monoclinic Ba(N3)Cl (P2_1/m) / HSE / formation energy from the elements: -0.92 eV per atom
tetragonal Fe2Be (I4/mmm) / r²SCAN / ρ: 6.45 g/cm³ / decomposition energy ΔE_d (compound minus competing phases): 117 meV atom⁻¹ / cohesive energy E_c: 4.38 eV per atom / D(E_F): 0.61 per eV per atom
monoclinic Zr2HCl4 (Pm) / optB86b-vdW / formation energy from the elements: -1.61 eV per atom
orthorhombic SrCd3O4 (Cmmm) / r²SCAN / computed Kane energy at the minimum direct band gap: 0.00 eV / computed optical absorption edge minus bandgap: 0.82 eV
matlockite-type BaIF (P4/nmm) / r²SCAN / formation energy from the elements: -3.20 eV per atom
orthorhombic KYHgTe3 (Cmcm) / HSE / computed E_gap: 1.64 eV
orthorhombic Cd2AlSbSe2 (Imm2) / HSE / computed direct band gap: 1.42 eV / ρ: 5.09 g/cm³ / decomposition energy ΔE_d (compound minus competing phases): -1 meV atom⁻¹
Mg6V4As2O21 (C2/m) / r²SCAN (remark: without LO-TO splitting) / ω_max(Γ): 1032 1/cm
orthorhombic InSnSeCl (Pmn2_1) / r²SCAN / electron effective mass m*: 0.23 mₑ
6H hexagonal perovskite Ba3SrTa2O9, gap: HSE06, wavelength: 589, thickness: 500 / r2SCAN+rVV10 with independent particles and HSE06's gap, at long wavelengths / zero-frequency IPA refractive index n(0): 1.93 / Δn(ω→0) in the IPA: 0.063
tetragonal Li5Sc3 (P4/mmm) / r²SCAN / site magnetic moment (max.): 0.66 Bohr magnetons / magnetic polarization J: 0.00 T / absolute spin polarisation at the Fermi level: 0.0 % / magnetic energy difference ΔE = E_other − E_FM (lowest-energy other order): -7.2 meV per magnetic atom
tetragonal ScBeSi (P4/nmm) / r²SCAN / volume per atom: 14.7 A^3/atom
AgAuTe (Cmcm) / r2SCAN+D4 / formation energy from the elements: -0.04 eV per atom
rhombohedral CsPt3TlPb3 (R-3m) / r²SCAN / volume per atom: 32.5 A^3/atom
Ho2Ni2BeB6 (Cmmm) / r²SCAN / ρ: 7.73 g/cm³ / decomposition energy ΔE_d (compound minus competing phases): 14 meV atom⁻¹ / D(E_F): 0.28 per eV per atom
Ba2PdTiO6 (Fm-3m) / r2SCAN+rVV10 / volume per atom: 12.7 A^3/atom
orthorhombic Mn3As2 (Ibam) / r2SCAN+rVV10 / magnetic moment per atom: 0.00 μB/atom [lab value: Mn3As2 (C2/m): net moment = 0.198 μB/atom (in a field of 10 kOe, at a low temperature, by magnetometry, on a powder)]
orthorhombic Li2MgH4 (Imma) / r2SCAN+rVV10 / ρ: 1.03 g/cm³ / decomposition energy ΔE_d (compound minus competing phases): 16 meV atom⁻¹ / cohesive energy E_c: 2.43 eV per atom
monoclinic NbSe2Br2 (C2/m) / derived from a calculation of effective masses (r2SCAN on HSE06+D3's structure, without spin-orbit coupling) / r²SCAN mean in-plane hole mass: 2.58 mₑ
alpha-NaFeO2-type SrHfN2 / r2SCAN+rVV10 / lowest zone-centre optical mode frequency: 92 1/cm / frequency of the highest optical mode at the Γ point (LO–TO splitting included): 620 1/cm / mean polar phonon frequency: 129 1/cm
hexagonal CaZnOSe (P6_3mc) / an independent-particle absorption spectrum (r2SCAN, shifted to HSE06's gap) / birefringence at 589 nm: 0.148 / 589 nm refractive index: 2.28 / computed optical absorption edge minus bandgap: 0.04 eV
tetragonal MoPd4 (I4/m) / r²SCAN / formation energy from the elements: -0.08 eV per atom
orthorhombic GeSiAs2Se2 (Pnna) / HSE / computed direct band gap: 2.40 eV
orthorhombic HfOCl2 (Immm) / r²SCAN / high-frequency relative permittivity: 3.68
CdTi2O5 (Cmcm) / r2SCAN+rVV10 / formation energy from the elements: -2.83 eV per atom
tetragonal Cd2SiS4 (I-4) / r²SCAN / magnetic moment per atom: 0.00 μB/atom
tetragonal BiOI / r2SCAN+rVV10 / computed monolayer E_g,dir − E_g: 0.42 eV / monolayer ionization potential: 6.59 eV / vacuum level offset ΔE_vac between the two sides of an isolated layer: 0.00 eV / computed band gap increase from bulk to freestanding monolayer: 0.02 eV / net magnetic moment per unit area of a freestanding monolayer: 0 μB per nm²
LuSiI (P-3m1) / r2SCAN+rVV10 / bandwidth of hyperbolic dispersion: 1.54 eV / CIELAB chroma C*_ab: 19 / L*: 68 / color coordinate a*: 7 / b*: 17 / lowest of the three principal plasma energies: 0.60 eV
monoclinic Li2CuTaO4 (P2/c) / r²SCAN / ρ: 6.35 g/cm³ / decomposition energy ΔE_d (compound minus competing phases): 25 meV atom⁻¹ / cohesive energy E_c: 5.62 eV per atom
orthorhombic RbAuTe (Pmma) / r2SCAN+rVV10 / ρ: 6.41 g/cm³ / decomposition energy ΔE_d (compound minus competing phases): -52 meV atom⁻¹ / cohesive energy E_c: 3.12 eV per atom
NaAlH4 (I-4) / r²SCAN / volume per atom: 14.8 A^3/atom [lab value: NaAlH4 (I41/a): volume = 11.92 Å³/atom (diffraction)]
rock-salt CsH (Fm-3m) / r²SCAN / formation energy from the elements: -0.26 eV per atom [lab value: formation enthalpy = -49.9 kJ/mol (NaCl type, 298 K)]